Task: estimate the DFT-LDA result for a (100)-oriented surface of orthorhombic Au₂Ba₂Sn (space group Immm, orthorhombic) (9.5-Å-thick slab).
Answer: surface formation energy 0.9 J m-2

Q: What does r²SCAN give for tetragonal ScSiSm (space group I4/mmm, tetragonal)?
A: The V/N is 25 Å³/atom.
Experiment gives ScSiSm (I4/mmm) a volume of 23.48 Å³/atom (diffraction).